DFT results

costibite (CoSbS) by HSE06 (remark: doubtful) => theoretical E$_{g}$ (direct) 1.208 eV; vs observed: CoSbS (Pbca): optical gap 0.62 eV (roughly, below 200 K, by extrapolating the optical absorption edge, on a single crystal)
Ti2Pt2Cu2InAl in P-4m2 by PET-OMat-S (machine-learned potential) => lowest Γ-point phonon frequency excluding acoustic modes (imaginary reported as negative) 25.43 cm-1
hexagonal Nd$_{2}$AuZnSi$_{2}$ in P-6m2 by HSE06 => theoretical band gap 0.00 eV
cubic AuSnBi in F-43m by PBEsol+SOC (remark: without LO-TO splitting) => highest Γ-point phonon frequency 93 cm-1
rhombohedral BaSb$_{2}$As$_{2}$O$_{11}$ in R-3m by r²SCAN+D3(BJ) => lowest Γ-point phonon frequency excluding acoustic modes (imaginary reported as negative) -190.6 cm-1, ⟨ε$_{∞}$⟩ 3.223, long-wavelength refractive index n$_{∞}$ averaged over polarisation directions 1.795
orthorhombic ordered Mg$_{0.4}$Cd$_{0.6}$S in Imm2, (100)-plane biaxial strain: -1% by r2SCAN => lowest Γ-point phonon frequency excluding acoustic modes (imaginary reported as negative) 42.62 cm-1, ⟨ε$_{∞}$⟩ 4.700, long-wavelength refractive index n$_{∞}$ averaged over polarisation directions 2.168
tetragonal Mg$_{2}$Zr$_{2}$Li in I4/mmm by r2SCAN => V/N 21.1 Å3/atom
tetragonal Hg$_{2}$GeSiAs$_{4}$ in I-4, uniaxially strained by +1% along [001] by PET-OMat-S (machine-learned potential) => E(ε) − E(0) 0.372 meV per atom, stress along the uniaxial loading direction (positive for tension) 0.459 GPa
tetragonal Na2TlPSe4 in I-42m by PBEsol => incompressibility 23 GPa
KBC in P63/mmc by r2SCAN => ΔH$_{f}$ 0.12 eV/atom
half-Heusler TaIrSn by PET-OMat-S (machine-learned potential) => ΔH$_{f}$ -0.50 eV/atom
Y2Ir2In in Immm by MS-PBEl => ΔH$_{f}$ -0.75 eV/atom
tetragonal KCl$_{2}$F in P4/mmm by r2SCAN => lowest Γ-point phonon frequency excluding acoustic modes (imaginary reported as negative) 69.76 cm-1, ⟨ε$_{∞}$⟩ 2.885, long-wavelength refractive index n$_{∞}$ averaged over polarisation directions 1.698, birefringence (n$_{e}$ − n$_{o}$) 0.718
rhombohedral Si$_{3}$C in R3m, pressure: 10 GPa by r2SCAN => average nearest-neighbor distance ⟨d$_{NN}$⟩ 1.978 Å, distance from silicon to the closest atom in its first coordination shell 1.875 Å, longest Si bond length in the first coordination shell 2.293 Å
cubic HfPdCuSn in F-43m by PBEsol => ΔH$_{f}$ -0.46 eV/atom
orthorhombic RuTiCN in Amm2 by PBEsol (remark: without LO-TO splitting) => highest Γ-point phonon frequency 672 cm-1
Hf2W3 in R-3m by HSE06 => N(E) within ~0.2 eV of E$_{F}$ 0.697 states/eV per atom, shear modulus (VRH average) 72.25 GPa, isotropic Young's modulus in the Voigt–Reuss–Hill (VRH) scheme 194.0 GPa, second-order elastic constant C$_{11}$ 294.3 GPa, second-order elastic constant C$_{12}$ 152.0 GPa, second-order elastic constant C$_{13}$ 155.2 GPa
trigonal ordered KSe$_{0.25}$S$_{0.75}$ in P3m1 by PBEsol => ⟨ε$_{∞}$⟩ 3.679, long-wavelength refractive index n$_{∞}$ averaged over polarisation directions 1.918
wurtzite BP, uniaxially strained by -1.2% along [0001] by SOGGA11 => E(ε) − E(0) 2.529 meV per atom, stress along the uniaxial loading direction (positive for tension) -5.769 GPa
orthorhombic CdHg$_{2}$S$_{2}$Se in Cmc2$_{1}$ by r2SCAN (remark: doubtful) => lattice thermal conductivity (κ$_{xx}$ + κ$_{yy}$ + κ$_{zz}$)/3 at 300 K 0.637 W m⁻¹ K⁻¹, average lattice thermal conductivity of the isotopically pure crystal at 300 K 0.639 W m⁻¹ K⁻¹
cubic Ge$_{6}$SiO$_{8}$ in F-43m, constrained to the Sn$_{6}$SiO$_{8}$ lattice by r2SCAN (remark: without LO-TO splitting) => highest Γ-point phonon frequency 764 cm-1
orthorhombic CaCuO$_{2}$ in Cmmm by LDA => N(E) within ~0.4 eV of E$_{F}$ 0.198 states/eV per atom
MnIn2 in P4/mmm by r2SCAN => N(E) within ~0.2 eV of E$_{F}$ 0.523 states/eV per atom, mean Fermi velocity ⟨v$_{F}$⟩ 6.776 10⁵ m/s, DOS spin polarization near E$_{F}$ -23.01 %, max. atomic spin moment m$_{s}$ 3.770 μB
rhombohedral Be$_{2}$Cd$_{3}$Se$_{5}$ in R3m, constrained to the Be$_{2}$Zn$_{3}$Se$_{5}$ lattice by PBEsol => theoretical E$_{g}$ (direct) 1.231 eV
rhombohedral H$_{3}$SBr in R3m, uniaxially strained by -1.5% along [1-100] by PBEsol+D4 (remark: without LO-TO splitting) => highest Γ-point phonon frequency 2052 cm-1
trigonal Mo$_{3}$TiC$_{2}$Sn$_{2}$ in P3m1 by SCAN => N(E) within ~0.2 eV of E$_{F}$ 0.495 states/eV per atom
anti-CdI2-type Ti2O in P-3m1 by r2SCAN => phonon-limited basal-plane resistivity at 300 K 27.68 μΩ cm, ρ$_{c}$ (phonon-limited, 300 K) 12.37 μΩ cm, electron-phonon coupling constant λ 0.247, mean free path l$_{e}$ of conduction electrons at 300 K 8.352 nm
tetragonal Mg$_{2}$SiGeP$_{4}$ in I-4 by HSE06 => V/N 21.3 Å3/atom
Zr2TiAu in P4/mmm, +1.6% biaxial strain in the (100) plane, other dimensions held by r2SCAN => lowest Γ-point phonon frequency excluding acoustic modes (imaginary reported as negative) 81.75 cm-1
rhombohedral SrReF$_{6}$ in R-3 by PBEsol => total magnetic moment per atom 0.38 μ_B/atom
trigonal WTiS$_{3}$Te in P3m1 by PBEsol => N(E) within ~0.2 eV of E$_{F}$ 0.435 states/eV per atom, max. atomic spin moment m$_{s}$ 0.000 μB
Sr2SeF2 in I4/mmm by PBEsol (remark: doubtful) => directionally averaged hole effective mass (harmonic mean) 0.828 mₑ